Simulation summary

[PET-OMat-S (machine-learned potential)] Cu4In3Sn (space group Pmm2), +2% uniaxial strain along [100], other dimensions held: energy difference ΔE with respect to the unstrained lattice = 1.967 meV per atom, tension-positive uniaxial stress = 1.619 GPa
[WC] Ni2Pt3RhFe2 (space group Cmmm): electronic DOS in a window of about ±0.2 eV centered on the Fermi energy = 0.815 states/eV per atom, electron spin polarization in an energy window around E_F = -26.63 %, largest local magnetic moment (spin contribution) = 3.076 μ_B
[r2SCAN+D3(BJ)] zinc-blende InP: V/N = 25.4 Å³/atom; vs experiment: volume 25.41 Å³/atom (diffraction)
[SCAN] SbAgSn2Al2 (space group P-6m2) (remark: doubtful: it includes the strain energy of another functional's geometry): formation enthalpy = 0.25 eV/atom
[SCAN] Hf4C3N (space group R-3m) (remark: doubtful: it includes the strain energy of another functional's geometry): formation enthalpy = -1.38 eV/atom
[DFT-LDA] GeSi7C8 (space group P3m1): lowest Γ-point phonon frequency excluding acoustic modes (imaginary reported as negative) = 97.62 1/cm, ⟨ε_∞⟩ = 7.125, long-wavelength index of refraction (isotropic average) = 2.669, optical birefringence (extraordinary minus ordinary) = 0.043
[GGA-PBE] YAlO3 (space group R-3c) (remark: doubtful: it includes the strain energy of another functional's geometry): formation enthalpy = -3.27 eV/atom; vs experiment: YAlO3 (perovskite, Pnma): formation enthalpy -1813.4 kJ/mol (298 K)
[MACE-MPA-0+D3(BJ) (machine-learned potential)] Al4GaInN6 (space group P3m1) (remark: without LO-TO splitting): highest Γ-point phonon frequency = 813 1/cm